Calculated properties

We ran rSCAN on SbAlO$_{3}$ (P4mm) (external pressure of 2 GPa) and found that its hole effective mass (harmonic mean over directions) is 0.435 m_e. When MgGa$_{2}$O$_{4}$ (R3m) is calculated with SevenNet-l3i5 (machine-learned potential), the atomic volume is 10.7 A^3/atom. When Sr$_{3}$MgHF$_{7}$ (Amm2) is calculated with SevenNet-0 (machine-learned potential) (remark: without LO-TO splitting), the highest optical phonon frequency at Γ is 1098 cm^-1. We ran LDA on Sr$_{2}$ScNbO$_{6}$ (Amm2) and found that its calculated minimum direct band gap is 1.431 eV. When CdZnSn$_{2}$O$_{6}$ (R3) (at the lattice parameters of CdZnGe$_{2}$O$_{6}$) is calculated with PBEsol, the hole effective mass (harmonic mean over directions) is 1.609 m_e. When cubic BAs (F-43m) is calculated with HSE06@PBE, the calculated energy band gap is 1.83 eV. Experimentally, BAs (F-43m) has a band gap of 1.82 eV (cubic (zinc blende), single crystal, 300 K, UV-visible absorption). When Sr$_{2}$FeO$_{3}$Cl (P4/nmm) (-1.5% [110] uniaxial strain) is calculated with PET-OMat-S (machine-learned potential), the strain energy is 1.869 meV atom⁻¹ and the σ (uniaxial, tension positive) is -2.408 GPa. When ScBi$_{2}$BO$_{6}$ (R3) is calculated with PBEsol (remark: doubtful: it includes the strain energy of another functional's geometry), the ΔE$_{f}$ is -2.10 eV atom⁻¹. We ran PBE on ordered InP$_{0.5}$As$_{0.5}$ (P-4m2) (biaxial ε$_{∥}$ = -3%, (001) plane) and found that its lattice parameter a is 4.163 angstrom, its unit-cell parameter c is 6.262 angstrom, its ρ is 5.134 g/cm³, its average distance from each atom to its closest neighbor is 2.589 angstrom, its minimum first-shell coordination distance d$_{min}$ of In is 2.573 angstrom and its d$_{max}$ from In to its first coordination shell is 2.637 angstrom. When ScAuGe (P6$_{3}$mc) (external pressure of 15 GPa) is calculated with TPSS, the atomic volume is 16.7 A^3/atom. Experiment gives ScAuGe (P63mc) at ambient pressure a volume of 18.34 Å³/atom (diffraction). We ran MACE-MPA-0 (machine-learned potential) on B2 BeCo (remark: without LO-TO splitting) and found that its highest optical phonon frequency at Γ is 447 cm^-1. We ran MACE-MPA-0 (machine-learned potential) on Ga$_{3}$P$_{2}$As (I-4m2) (at the lattice parameters of In$_{3}$P$_{2}$As) and found that its C$_{44}$ is 33.16 GPa, its Poisson's ratio (Voigt–Reuss–Hill average) is -0.022, its speed of sound (longitudinal, polycrystalline) is 4.003 km s⁻¹, its transverse wave speed c$_{T}$ in a polycrystalline solid is 2.861 km s⁻¹ and its elastic Debye temperature θ$_{D}$ is 305.1 K. We ran r2SCAN on Mg$_{3}$FeSi$_{2}$O$_{8}$ (Pmc2$_{1}$) (biaxial ε$_{∥}$ = +1%, (001) plane) and found that its calculated energy band gap is 1.15 eV. We ran PBE+D3(BJ) on Sn$_{2}$S$_{2}$SeTe (P3m1) (biaxial ε$_{∥}$ = -1%, (0001) plane) and found that its lattice parameter a is 3.761 angstrom, its unit-cell parameter c is 12.16 angstrom, its ρ is 5.665 g/cm³, its average distance from each atom to its closest neighbor is 2.682 angstrom, its minimum first-shell coordination distance d$_{min}$ of S is 2.609 angstrom and its d$_{max}$ from S to its first coordination shell is 2.613 angstrom. When MgSnSiO$_{5}$ (Amm2) (under uniaxial strain of +2.4% in the [001] direction, other dimensions fixed) is calculated with PBE, the CBM effective mass is 0.32 m_e. When SrAl$_{2}$HfO$_{6}$ (R32) is calculated with PBE, the ΔE$_{f}$ is -3.00 eV atom⁻¹. We ran r2SCAN on Nb$_{3}$Co$_{3}$SnGeSi$_{2}$ (Pm) (under uniaxial strain of +2% in the [100] direction, other dimensions fixed) and found that its average distance from each atom to its closest neighbor is 2.392 angstrom. When AuAg$_{9}$InSn (P4mm) (+1% [001] uniaxial strain) is calculated with r2SCAN, the atomic volume is 18.2 A^3/atom. When Sn2SiC (R3m) (at 2 GPa) is calculated with rev-vdW-DF2, the calculated energy band gap is 0.00 eV. We ran PBEsol on TiSiC$_{2}$ (R3m) (+2.4% [0001] uniaxial strain) and found that its atomic volume is 11.7 A^3/atom. When TiWAl$_{4}$ (F222) is calculated with PBEsol, the density of electronic states g(E) within roughly 0.2 eV on either side of the Fermi level is 1.033 states/eV per atom, the spin polarisation near the Fermi level is 1.00 % and the maximum spin magnetic moment on a single atom is 0.120 μ_B. We ran AM05 on MnFe3Ni4 (P2/m) (+1.5% biaxial strain in the (001) plane) and found that its calculated energy band gap is 0.00 eV. We ran PET-OMat-S (machine-learned potential) on CaMgRb2F6 (Fm-3m) (-1% uniaxial strain along [001]) and found that its atomic volume is 15.9 A^3/atom. When Be$_{15}$Gd$_{6}$Pd$_{8}$ (Fm-3m) is calculated with PBE+U, the atomic volume is 14.7 A^3/atom.